formula  space group  case  theory  remark  result  expt.
zirconium vanadium hydride ZrV₂H₄  I4₁/a, #88  (110)-plane biaxial strain: +3.6%  PBE  -  volume 9 A^3/atom  -
cubic perovskite TiPbO₃  -  -  MACE-MPA-0 (machine-learned potential)  -  K0 176 GPa  TiPbO3 (tetragonal perovskite, P4mm): bulk modulus 85.7 GPa (X-ray diffraction)
indium telluride InTe  -  atomically thin sheet, same cell size and shape as InSe  PBEsol  -  EA 3.8 eV  -
scandium niobium oxide ScNbO₄  P4̄m2, #115  pressurized to 2 GPa  LDA  doubtful  conduction-band effective mass 0.59 m0  -
hafnium sulfide Hf₂S  P6₃/mmc, #194  (112̄0) plane strained biaxially by +1%, remaining dimensions unchanged  AM05  -  density of electronic states g(E) within roughly 0.2 eV on either side of the Fermi level 0.470 states/eV per atom  -
Pb₂RuSbO₆  P4/mmm, #123  pressurized to 4 GPa  MACE-MPA-0 (machine-learned potential)  -  volume 13 A^3/atom  -
SnSi2O6  C2  -  GW (G0W0 from PBE)  -  theoretical minimum direct band gap 6.183 eV  -
GaBBi₂  P3m1, #156  -  PET-MAD-S 1.6 (machine-learned potential)  without LO-TO splitting  ω_max(Γ) 477 cm^-1  -
scandium indium yttrium nitride ScIn₂YN₄  P3m1, #156  (112̄0)-plane biaxial strain: +1.5%  PBEsol  -  strain-induced change in total energy 2.990 meV/atom; direction-averaged in-plane stress σip (positive for tension) 2.278 GPa  -
EuAg5  P6/mmm  -  PBE  -  volume 22 A^3/atom  volume 21.17 Å³/atom (diffraction)
spinel Al₂CdO₄  -  -  r²SCAN  -  formation energy per atom -2.7 eV/atom  formation enthalpy -1917 kJ/mol, or -2.838 eV/atom (298 K, Kubaschewski's thermochemical tables)
MnCoNi2  Pmmm  -  CHGNet 0.3.0 (machine-learned potential)  -  volume 11 A^3/atom  -
SnGeO4  Cmmm  -  LDA  doubtful: it includes the strain energy of another functional's geometry  formation energy per atom -2.0 eV/atom  -
AuBa₂SbS₄  Pmmm, #47  -  PET-OMAD-S (machine-learned potential)  -  formation energy per atom -0.9 eV/atom  -
zirconium silicide ZrSi₂  I4/mmm, #139  -  PET-OMat-S (machine-learned potential)  -  formation energy per atom -0.4 eV/atom  ZrSi2 (Cmcm): formation enthalpy -162 kJ/mol
alpha-Li₃N  -  -  PBEsol  without LO-TO splitting  ω_max(Γ) 687 cm^-1  -
GaP  R-3m  -  PBEsol  -  volume 20 A^3/atom  GaP (F-43m): volume 20.24 Å³/atom (diffraction)
C11b AlCr₂  -  uniaxial [110] strain of +2%, laterally clamped  PBEsol  without LO-TO splitting  ω_max(Γ) 388 cm^-1  -
ScBN₂  P6̄m2, #187  same cell size and shape as AlBN₂  r²SCAN+rVV10  -  density of electronic states g(E) within roughly 0.2 eV on either side of the Fermi level 0.423 states/eV per atom; Fermi velocity averaged over the Fermi surface 2.495 10⁵ m/s  -
CsH₂PO₄  P2₁, #4  (001)-plane biaxial strain: -2.4%  PBEsol  -  strain-induced change in total energy 4.292 meV/atom; direction-averaged in-plane stress σip (positive for tension) -1.795 GPa  -
GeSi2N4  Pm  -3.6% biaxial strain in the (100) plane  HSE06@PBE  -  theoretical band gap 5.6 eV  -
ordered GeS₀.₂₅Se₀.₇₅  Pm, #6  -  PBE  -  theoretical minimum direct band gap 0.988 eV  -
NbWAs2P2  Cm  -  PET-OMat-S (machine-learned potential)  without LO-TO splitting  ω_max(Γ) 357 cm^-1  -
face-centered cubic Ni  -  (111) plane strained biaxially by -1.5%, remaining dimensions unchanged  PBEsol  -  ⟨dNN⟩ 2.411 Å; shortest Ni nearest-neighbour distance 2.411 Å; d_max from Ni to its first coordination shell 2.435 Å  -
potassium lanthanum molybdenum oxide KLaMoO₄  I4mm, #107  -  MACE-MPA-0 (machine-learned potential)  without LO-TO splitting  ω_max(Γ) 546 cm^-1  -
Pb₂Si₄C₃Ge₃  P3m1, #156  -  r²SCAN  -  formation energy per atom 0.6 eV/atom  -
ordered W₀.₅Mo₀.₅S₂  P6̄m2, #187  -  SCAN  doubtful: it includes the strain energy of another functional's geometry  formation energy per atom -0.9 eV/atom  -
Mo2VReS8  P-6m2  -2% biaxial strain in the (0001) plane  PBE+D3(BJ)  doubtful  maximum spin magnetic moment on a single atom 0.379 Bohr magnetons  -
ordered Ge₀.₇Si₀.₃  R3m, #160  pressurized to 2 GPa  PBE0  -  theoretical band gap 1.6 eV  -
Pd3Bi2Se2  R-3m  -  SevenNet-l3i5 (machine-learned potential)  -  formation energy per atom -0.3 eV/atom  -
ordered In₀.₅Ga₀.₂₅Al₀.₂₅P  P4̄m2, #115  -  SevenNet-l3i5 (machine-learned potential)  -  lowest ω_opt(Γ) (< 0 if imaginary) 68.21 cm^-1  -
ordered Mg₀.₇₅Zn₀.₂₅O  Pm3̄m, #221  shear strain of +2.4% between the [001] and [110] directions  RPBE  -  strain-induced change in total energy 2.128 meV/atom; τ_shear 2.893 GPa  -